First-principles data

Within RPBE, cubic rubidium calcium fluoride is found to have a c33 of 80.3 GPa, a c44 of 19.7 GPa and a c66 of 19.7 GPa.
Within revPBE, half-Heusler CoSbZr is found to have a c33 of 256 GPa, a c44 of 65.5 GPa and a c66 of 65.5 GPa.
Within PBE0, zircon-type lutetium phosphate is found to have a c33 of 394 GPa, a c44 of 83.4 GPa and a c66 of 23.3 GPa. Measurements on it find a C33 of 382 GPa (Brillouin scattering), a C44 of 84.6 GPa (Brillouin scattering) and a C66 of 21.7 GPa (Brillouin scattering).
hexagonal close-packed terbium was studied in vdW-DF-cx, where its c33 equals 87.2 GPa, its c44 equals 22.0 GPa and its c66 equals 25.7 GPa. When it is measured, the C33 is 73.3 GPa (295 K, measured values compiled by Hearmon) and the C44 is 21.75 GPa (α, close-packed hexagonal, single crystal, 300 K).
Within vdW-DF3-opt2, AlB2-type VB2 (P6/mmm) is found to have a c33 of 494 GPa, a c44 of 231 GPa and a c66 of 284 GPa.
Within HSE06, B1 yttrium antimonide is found to have a c33 of 154 GPa, a c44 of 28.1 GPa and a c66 of 28.1 GPa.
Within rev-vdW-DF2, cubic lanthanum hexaboride (Pm-3m, #221) is found to have a c33 of 477 GPa, a c44 of 91.2 GPa and a c66 of 91.2 GPa. Measurements on it find a C44 of 84 GPa (single crystal, 200 K, ultrasonic).
Within HSEsol, B2 RuAl (Pm-3m) is found to have a c33 of 375 GPa, a c44 of 136 GPa and a c66 of 136 GPa.
spinel zinc ferrite was studied in r2SCAN, where its c33 equals 251 GPa, its c44 equals 91.3 GPa and its c66 equals 91.3 GPa. When it is measured, the C44 is 75.9 GPa (single crystal, 0 K, ultrasound velocity).
chalcopyrite copper indium telluride was studied in BEEF-vdW, where its c33 equals 53.1 GPa, its c44 equals 24.1 GPa and its c66 equals 24.6 GPa.
dolomite CaMg(CO3)2 (R-3) was studied in B3LYP, where its c33 equals 113 GPa, its c44 equals 39.6 GPa and its c66 equals 66.9 GPa. Experiment gives it a C33 of 113 GPa (dolomite, 298 K) and a C44 of 39.8 GPa (ultrasonic).
Within rev-vdW-DF2, cubic strontium fluoride (Fm-3m, #225) is found to have a c33 of 122 GPa, a c44 of 31.3 GPa and a c66 of 31.3 GPa. As measured, it has a C44 of 31.28 GPa (fluorite, single crystal, 300 K, ultrasonic).
Within rev-vdW-DF2, half-Heusler HfCoSb (F-43m) is found to have a c33 of 284 GPa, a c44 of 74.0 GPa and a c66 of 74.0 GPa.
cyanospinel potassium tetracyanozincate was studied in BLYP, where its c33 equals 23.4 GPa, its c44 equals 4.4 GPa and its c66 equals 4.4 GPa.
α-silver gallium oxide was studied in B3LYP, where its c33 equals 409 GPa, its c44 equals 18.9 GPa and its c66 equals 71.8 GPa.
cubic Laves phase lanthanum dialuminide was studied in r²SCAN+rVV10, where its c33 equals 150 GPa, its c44 equals 43.7 GPa and its c66 equals 43.7 GPa.
Within HSE06+D3, rhombohedral bismuth selenide is found to have a c33 of 55.1 GPa, a c44 of 30.2 GPa and a c66 of 35.5 GPa.
Within revPBE+D3, 413 MAX phase AlN₃Ti₄ is found to have a c33 of 408 GPa, a c44 of 187 GPa and a c66 of 167 GPa.
Within revPBE+D3, rhombohedral O₁₂P₃RbTi₂ (R-3c, #167) is found to have a c33 of 219 GPa, a c44 of 79.6 GPa and a c66 of 46.8 GPa.
Within r²SCAN+rVV10, wurtzite gallium nitride is found to have a c33 of 405 GPa, a c44 of 97.3 GPa and a c66 of 114 GPa. When GaN (P63mc) is measured, the C33 is 398 GPa (wurtzite), the C44 is 105 GPa (wurtzite, single crystal, bulk) and the C66 is 118 GPa (wurtzite, single crystal, GaN substrate).
Within r²SCAN+rVV10, rock-salt CsF (Fm-3m) is found to have a c33 of 59.5 GPa, a c44 of 6.6 GPa and a c66 of 6.6 GPa. In experiments on it, the C44 is 7.58 GPa (rocksalt).
Within optB86b-vdW, rhombohedral bismuth telluride is found to have a c33 of 32.2 GPa, a c44 of 22.5 GPa and a c66 of 24.5 GPa. In the lab, Bi2Te3 (R-3m) shows a C33 of 47.7 GPa (280 K, ultrasound), a C44 of 27.38 GPa (single crystal, 300 K) and a C66 of 23.35 GPa (single crystal, 300 K, sound velocity).
orthorhombic samarium scandate (Pnma, #62) was studied in r²SCAN0, where its c33 equals 315 GPa, its c44 equals 94.1 GPa and its c66 equals 115 GPa.
Within r²SCAN+D3, spinel Sn3N4 (Fd-3m) is found to have a c33 of 288 GPa, a c44 of 143 GPa and a c66 of 143 GPa.
Within MS2, B2 thallium bromide is found to have a c33 of 41.9 GPa, a c44 of 9.3 GPa and a c66 of 9.3 GPa. In experiments on it, the C44 is 7.54 GPa (cubic, single crystal, 298 K).
kieserite-type FeSO₄·H₂O was studied in revPBE+D3 (remark: D3 may have made this false), where its c33 equals 67.0 GPa, its c44 equals 24.2 GPa and its c66 equals 24.7 GPa.
Within optB86b-vdW, vanadium aluminum carbide MAX phase is found to have a c33 of 330 GPa, a c44 of 153 GPa and a c66 of 134 GPa.
rhombohedral beryllium silicate (R-3, #148) was studied in r²SCANh, where its c33 equals 411 GPa, its c44 equals 93.4 GPa and its c66 equals 98.6 GPa. As measured, it has a C33 of 391 GPa (phenacite, single crystal, 298 K) and a C44 of 91.4 GPa (phenacite, single crystal, 298 K).
wurtzite copper hydride was studied in r²SCANh, where its c33 equals 166 GPa, its c44 equals 39.2 GPa and its c66 equals 37.5 GPa.
Within revPBE+D3, orthorhombic BiMn₂O₅ (Pbam, #55) (remark: D3 may have made this false) is found to have a c33 of 266 GPa, a c44 of 78.3 GPa and a c66 of 67.3 GPa.
Within optB88-vdW, cubic iron monoaluminide (Pm-3m, #221) is found to have a c33 of 260 GPa, a c44 of 135 GPa and a c66 of 135 GPa.
Within LDA, pyrochlore ytterbium titanate is found to have a c33 of 356 GPa, a c44 of 101 GPa and a c66 of 101 GPa.